Calculated properties

At the HSE06 level, BaCa₃P₄As₄ (Cm) shows a calculated band gap Eg of 0.00 eV. According to PBEsol, SnGeSi₄ (Imm2) (1 GPa) has a calculated band gap Eg of 0.18 eV. When InAs (wurtzite, P63mc) is measured, the band gap is 0.44 eV (nanostructure, 300 K, polarized photocurrent spectroscopy). At the sX-LDA level, wurtzite indium arsenide (P6₃mc) (-4.5% equibiaxial strain in (0001), other strain components zero) shows a calculated band gap Eg of 0.40 eV. According to HSE06, LaAu₅ (P6/mmm) has a calculated band gap Eg of 0.00 eV. In the lab, Cu2ZnI4 (I-42m) shows a band gap of 3.1 eV (film, optical absorption). According to DD-RSH-CAM, Cu₂ZnI₄ (I-42m) (under uniaxial strain of +2% in the [100] direction) has a calculated band gap Eg of 4.17 eV. At the optB88-vdW level, W₂Nb (Cmcm) shows a calculated band gap Eg of 0.00 eV. According to LDA, Cu₂SnTe₃ (Imm2) (+3% equibiaxial strain in (010), other strain components zero) has a calculated band gap Eg of 0.00 eV. According to PBEsol+DMFT, TaCo₂Al (Fm-3m) (under uniaxial strain of -2.25% in the [110] direction, other dimensions fixed) has a calculated band gap Eg of 0.00 eV.